Computed values

Q: What does GGA-PBEsol give for PtNiCuAl3 in P4mm?
A: The calculated band gap is 0.00 eV.

Q: What does PBE+D3(BJ) give for Mo$_{2}$W$_{2}$Se$_{3}$Te$_{5}$ in Pm, No. 6 (uniaxial strain ∥ [010]: +1%)?
A: The calculated band gap is 0.00 eV.

Q: What does GGA-PBE give for InScN$_{2}$ in P4/mmm, No. 123 (remark: doubtful)?
A: The average ε$_{∞}$ is 11.48 and the zero-frequency electronic refractive index (directional average) is 3.389.

Q: What does GGA-PBEsol give for Co2PdNiGe4 in Pm (-0.75% biaxial strain in the (001) plane)?
A: The density of electronic states g(E) within roughly 0.2 eV on either side of the Fermi level is 0.403 states/eV per atom, the ΔE vs. the undeformed cell is 1.217 meV per atom and the average of the two in-plane principal stresses (tension taken as positive) is -1.849 GPa.

Q: What does MACE-MPA-0 (machine-learned potential) give for InBiO$_{2}$Se in P2/m, No. 10 (P = 10 GPa)?
A: The mean atomic volume is 17.8 Å³/atom.

Task: estimate the GFN1-xTB (tight binding) result for 3R-tungsten disulphide in R3m, No. 160 (ε$_{biax}$ = +1% in the (10$\bar{1}$0) plane).
Answer: minimum optical phonon frequency ω$_{min}$ at the Γ point (imaginary modes negative) 306.2 cm^-1

Q: What does GGA-PBE give for BaTe in Fm-3m (on the lattice of SrTe)?
A: The mean nearest-neighbour distance is 3.362 Å and the Ba-site bond length averaged over the 6 nearest neighbours is 3.362 Å.

Q: What does r2SCAN+rVV10 give for IrPtGeSi in Pmn2$_{1}$, No. 31 (uniaxial strain ∥ [010]: +2%)?
A: The density of electronic states g(E) within roughly 0.2 eV on either side of the Fermi level is 0.157 states/eV per atom.

Q: What does GGA-PBEsol give for GaInO$_{3}$ in P6$_{3}$/mmc, No. 194?
A: The formation energy per atom is -1.83 eV atom⁻¹.

Q: What does vdW-DF-C09 give for NiAsSe in Immm, No. 71?
A: The mean atomic volume is 17.8 Å³/atom.
In the lab, NiAsSe (P213) shows a volume of 16.66 Å³/atom (diffraction).

Task: estimate the PBE0@PBE result for AlB7N6P2 in Cm.
Answer: calculated band gap 2.25 eV

Q: What does GGA-PBE give for beta-CuBr in P63mc?
A: The minimum optical phonon frequency ω$_{min}$ at the Γ point (imaginary modes negative) is 36.57 cm^-1.

Q: What does GGA-PBEsol give for cubic boron nitride (ε$_{biax}$ = +3% in the (111) plane)?
A: The mean atomic volume is 6.2 Å³/atom.
When unstrained BN (F-43m) is measured, the volume is 5.91 Å³/atom (diffraction).

Q: What does GGA-PBE give for OsCaO$_{2}$Se in P4/mmm, No. 123 (P = 9 GPa) (remark: doubtful)?
A: The density of electronic states g(E) within roughly 0.2 eV on either side of the Fermi level is 0.435 states/eV per atom.

Task: estimate the GGA-PBE result for CoFeVGe in F$\bar{4}$3m, No. 216.
Answer: mean atomic volume 11.9 Å³/atom

Q: What does Tersoff (force field) give for Ge$_{3}$Si$_{5}$ in Pmm2, No. 25 (ε$_{biax}$ = +3% in the (001) plane)?
A: The minimum optical phonon frequency ω$_{min}$ at the Γ point (imaginary modes negative) is 115.2 cm^-1.